Computed values

C4 Ti1 W3 (#38); r2SCAN+SOC; ΔE_f -0.20 eV/atom
O9 Sr3 Ti2 Zr1 (#164), -2.4% biaxial strain in the (0001) plane; DFT (r2SCAN); ε_∞ (isotropic average) 5.042; directionally averaged long-wavelength refractive index 2.245; optical anisotropy Δn (n_e − n_o) 0.030
Ta2NbAsP2 (Amm2), -3% uniaxial strain along [001], other dimensions held; DFT (r2SCAN); D(E) averaged from about 0.2 eV below to about 0.2 eV above E_F 0.147 states/eV per atom; strain-induced change in total energy 13.89 meV per atom; applied uniaxial stress (σ > 0 for tension) -9.177 GPa
Al2 Cd1 Te4 (#111); PET-MAD-S 1.6 (machine-learned potential); c44 19.91 GPa; Poisson's ratio from the Hill-averaged bulk and shear moduli 0.284; polycrystalline P-wave velocity 3.350 km/s; isotropic aggregate V_S 1.839 km/s; Debye temperature from elastic wave velocities 190.6 K
dititanium nitride (#164); MACE-MPA-0 (machine-learned potential); cell volume per atom 12.4 Å3/atom [lab value: Ti2N (I41/amd): volume = 12.58 Å³/atom (diffraction)]
Al1 Hf1 Ir1 Ru1 (#216), +2% uniaxial strain along [111]; vdW-DF2; cell volume per atom 16.6 Å3/atom
gallium sesquiselenide (#109), +2.4% biaxial strain in the (001) plane; hybrid DFT (HSE06); cell volume per atom 29.5 Å3/atom [lab value: unstrained Ga2Se3 (Cc): volume = 24.56 Å³/atom (diffraction)]
Mo4 Nb1 Si1 (#38); hybrid DFT (HSE06); cell volume per atom 15.2 Å3/atom
As3 B2 Ga2 Sb1 (#160), on the lattice of Ga2B2P3Sb; hybrid DFT (HSE06); theoretical direct gap E_g,dir 0.912 eV
Al1 Pt2 (#139); DFT (r2SCAN); cell parameter a 2.849 Å; unit-cell parameter c 10.78 Å; density ρ 15.83 g/cm3; nearest-neighbor distance averaged over all atoms 2.585 Å
Nb4AlC2As (P-6m2); DFT (r2SCAN); D(E) averaged from about 0.2 eV below to about 0.2 eV above E_F 0.359 states/eV per atom
Al3 As4 Ga1 In2 P2 (#8), at 3 GPa; GW (G₀W₀@r2SCAN); theoretical energy band gap 1.44 eV